Simulation summary

We ran DFT-PBEsol on a (100)-oriented slab of MgAg$_{2}$Cu (~10 Å slab cut parallel to the {110} planes of the tetragonal parent structure) and found that its work function is 4.12 eV.

When the (110) facet of tetragonal Ti$_{3}$Fe$_{2}$Ga in P4/mmm, no. 123 (slab thickness = 6.2 Å) is calculated with optB88-vdW, the work function is 4.11 eV.

We ran r²SCAN+SOC on Sn substituting for Hf in HfB2 in P-3m1 (1 in 18) (remark: doubtful: it includes the strain energy of another functional's geometry) and found that its substitution energy is 7.44 eV.

When an Ag dopant on an Ir site in orthorhombic Ti$_{3}$Ir$_{2}$Si$_{3}$ in Cmcm, no. 63 (substitution level 1/12) is calculated with vdW-DF-cx (remark: doubtful: it includes the strain energy of another functional's geometry), the substitution energy is 2.15 eV.

We ran HSE06+D3(BJ) on AuN2Se in P-1 and found that its hole mass (harmonic mean over directions) is 1.748 m_e.

We ran DFT (r2SCAN) on a Nb dopant on a Ta site (site 3 of 3) in tetragonal Ta$_{5}$Ru$_{3}$ in P4/mmm, no. 123 (substitution level 1/20) and found that its density of states within about 0.4 eV of the Fermi level is 0.946 states/eV per atom.

When the (010) facet of monoclinic Cu$_{2}$ZnSiS$_{3}$Te in Cm, no. 8 (slab thickness = 11.3 Å) is calculated with hybrid DFT (HSE06), the mean distance to the nearest neighbour is 2.235 Å, the distance between the film's outermost nuclei is 11.25 Å and the shortest distance between two atoms is 2.063 Å.

We ran r²SCAN+SOC on the (100) facet of tetragonal LaPtPdAl$_{2}$ in P4/nmm, no. 129 (slab thickness = 6.5 Å) and found that its work function is 3.79 eV.

When tetragonal MgLa$_{2}$Y in P4mm, no. 99 is calculated with BLYP, the density of states within about 0.2 eV of the Fermi level is 1.308 states/eV per atom and the mean Fermi velocity is 2.856 10⁵ m/s.

We ran r²SCAN+rVV10 on a neutral S vacancy (next to 1 Ge and 2 Sb) in Ge2SbS3 in P-1 (36-atom cell) and found that its density of states within about 0.4 eV of the Fermi level is 0.197 states/eV per atom.

When the (11$\bar{2}$0) facet of hexagonal NbPtCu in P$\bar{6}$m2, no. 187 (slab thickness = 4.3 Å) is calculated with DFT (r2SCAN), the mean distance to the nearest neighbour is 2.708 Å, the distance between the film's outermost nuclei is 2.796 Å and the shortest distance between two atoms is 2.707 Å.

When monoclinic V$_{2}$NiSi$_{2}$ in C2/m, no. 12 is calculated with DFT (r2SCAN), the lattice constant a is 9.256 Å, the lattice constant b is 3.543 Å, the lattice constant c is 8.663 Å, the density is 5.743 g/cm³, the mean distance to the nearest neighbour is 2.295 Å and the β of the conventional cell is 118.1 °.

We ran hybrid DFT (HSE06) on monoclinic TlCuTiSe$_{3}$ in P2$_{1}$/m, no. 11 and found that its calculated band gap is 0.82 eV.

We ran DFT-PBEsol on As substituting for P (site 3 of 3) in Ga6Al2N5P3 in Cm (1 in 6) and found that its density of states within about 0.4 eV of the Fermi level is 0.045 states/eV per atom.

Measurements on Mg2Cu (Fddd) find a = 5.284, b = 9.07, c = 18.25 Å (diffraction, on the paper's own axes). We ran DFT (r2SCAN) on Mg2Cu in Fddd and found that its lattice constant a is 5.203 Å, its lattice constant b is 8.949 Å, its lattice constant c is 18.21 Å, its density is 3.514 g/cm³, its mean distance to the nearest neighbour is 2.659 Å and its shortest distance between two atoms is 2.589 Å.

We ran r²SCAN+SOC on Ga substituting for Al (site 1 of 3) in Y2Au3Al4Sn in C222 (1 in 12) (remark: doubtful: it includes the strain energy of another functional's geometry) and found that its substitution energy is 0.38 eV.